TaGe in Cmmm was studied in PET-MAD-S 1.6 (machine-learned potential), where its volume per atom equals 19.1 Å3/atom. dinickel germanide (Ni<sub>2</sub>Ge) in P6<sub>3</sub>/mmc was studied in PET-OMat-S (machine-learned potential), where its volume per atom equals 11.8 Å3/atom. As measured, unstrained GaCd2AgS4 (Pmn21) has a volume of 23.30 Å³/atom (293 K, diffraction). Within MACE-MPA-0 (machine-learned potential), GaCd<sub>2</sub>AgS<sub>4</sub> in Pmn2<sub>1</sub> (-3% biaxial strain in the (001) plane) is found to have a volume per atom of 23.4 Å3/atom. HfTe in P4/nmm (+1.2% biaxial strain in the (001) plane) was studied in optPBE-vdW, where its volume per atom equals 26.1 Å3/atom. Within SevenNet-0 (machine-learned potential), CuCNSe in P6<sub>3</sub>mc is found to have a volume per atom of 19.8 Å3/atom. Within GGA-PBEsol, AuMn<sub>3</sub>Ta<sub>2</sub> in P6<sub>3</sub>/mmc is found to have a volume per atom of 13.7 Å3/atom. Measurements on LiO (P63/mmc) find a volume of 8.47 Å³/atom (diffraction). hexagonal LiO in P63/mmc was studied in GGA-PBEsol, where its volume per atom equals 8.0 Å3/atom. C12H24N2S2 in P-1 (at 3 GPa) was studied in r2SCAN+D3(BJ), where its volume per atom equals 7.5 Å3/atom. As measured, unstrained CoB (Pnma) has a volume of 7.86 Å³/atom (diffraction). CoB in I41/amd (-1% biaxial strain in the (001) plane) was studied in HSE, where its volume per atom equals 7.4 Å3/atom. RbScSSe in R3m was studied in SevenNet-l3i5 (machine-learned potential), where its volume per atom equals 26.1 Å3/atom. Al<sub>2</sub>Mo<sub>5</sub>W in P-4m2 was studied in PET-OMat-S (machine-learned potential), where its volume per atom equals 15.3 Å3/atom. Sn5Si4C in Imm2 was studied in GGA-PBEsol, where its volume per atom equals 23.7 Å3/atom. Within PET-MAD-S 1.6+D3(BJ) (machine-learned potential), SrBaSTe in R3m is found to have a volume per atom of 34.4 Å3/atom. BiTl<sub>2</sub>O<sub>5</sub> in C2/c (-2.25% uniaxial strain along [100]) was studied in GGA-PBEsol, where its volume per atom equals 15.1 Å3/atom. Within rev-vdW-DF2, SnHf<sub>4</sub>S<sub>7</sub>Se<sub>3</sub> in P3m1 is found to have a volume per atom of 23.1 Å3/atom. Sn3HfSSe7 in Cm was studied in rVV10, where its volume per atom equals 26.6 Å3/atom. Ge2SSe in P4/mmm was studied in DFT-LDA, where its volume per atom equals 19.8 Å3/atom. Experimentally, unstrained CdO (Fm-3m) has a volume of 12.95 Å³/atom (diffraction). Within HSE, monteponite (cadmium(II) oxide) (-2% biaxial strain in the (001) plane) is found to have a volume per atom of 12.8 Å3/atom. CdAg<sub>2</sub>SiS<sub>2</sub>Se<sub>2</sub> in C2 (+0.8% uniaxial strain along [010]) was studied in GGA-PBEsol, where its volume per atom equals 23.2 Å3/atom. Within GGA-PBEsol, AgPd<sub>5</sub>Se in P4/mmm is found to have a volume per atom of 15.7 Å3/atom. Within r2SCAN+D3(BJ), MoWN<sub>2</sub> in P-6m2 is found to have a volume per atom of 10.1 Å3/atom. Zr<sub>3</sub>TiC<sub>2</sub>Sn<sub>2</sub> in P3m1 was studied in WC, where its volume per atom equals 17.0 Å3/atom. Within HSE, Zn8AlGa in C2/m (remark: doubtful: it relaxed to a cell whose proportions differ from the given one's by over 8%) is found to have a volume per atom of 15.6 Å3/atom. Within r2SCAN+D4, Al<sub>2</sub>AgTe<sub>4</sub> in P-42m is found to have a volume per atom of 31.4 Å3/atom.